DFT results

DD-r²SCANH predicts that NiGeO3 (R32) has a calculated band gap of 3.65 eV. HSE gives HfTiTl4Al6 (Pmm2) a calculated band gap of 0.00 eV. r²SCAN gives MnPdN2 (I-42d) a calculated band gap of 0.00 eV. HSE predicts that TaPt2 (Fd-3m) has a calculated band gap of 0.00 eV. PBEsol+D3 predicts that AgGaS$_2$ (R$\bar{3}$m, #166) (shear strain of +1.5% between the [11$\bar{2}$0] and [1$\bar{1}$00] directions) has a calculated band gap of 0.81 eV. Measurements on unstrained AgGaS2 (chalcopyrite, I-42d) find a band gap of 2.6 eV (direct, approximate). GW (G₀W₀@HSE06) gives In$_2$Al$_3$PAs$_4$ (Imm2, #44) (+2% biaxial strain parallel to (001)) a calculated band gap of 1.97 eV. r²SCAN gives Cu$_4$Hg$_2$SiGeS$_4$Se$_4$ (P1, #1) (under an applied pressure of 2 GPa) a calculated band gap of 0.32 eV. HSE06+D3 gives C$_8$H$_6$Te$_2$ (P2$_1$/c, #14) a calculated band gap of 2.81 eV. optB88-vdW predicts that Au$_3$CoIn$_2$ (P3m1, #156) has a calculated band gap of 0.00 eV. HSE gives cubic KNbO$_3$ (-0.5% uniaxial deformation along [001]) a calculated band gap of 2.84 eV. AM05 gives Ag9Cu (P4/m) (-3% biaxial strain in the (100) plane) a calculated band gap of 0.00 eV. HSE predicts that post-perovskite MgGeO$_3$ ((001) in-plane biaxial strain of +1%, no out-of-plane cell relaxation) has a calculated band gap of 4.48 eV. In the lab, unstrained MgGeO3 (Pbca) shows an optical gap of 5.68 eV (polycrystal, 295 K, diffuse reflectance). HSE gives In$_3$Al$_3$N$_4$As$_2$ (P3m1, #156) a calculated band gap of 0.00 eV. N12 predicts that PbTi$_3$O$_7$ (P2$_1$/m, #11) has a calculated band gap of 1.91 eV. RS-DDH predicts that C$_7$H$_8$N$_4$S (P2$_1$, #4) (under an applied pressure of 1 GPa) has a calculated band gap of 4.63 eV. HSE gives V$_5$Rh$_6$Ni (Immm, #71) (-2% uniaxial deformation along [100]) a calculated band gap of 0.00 eV.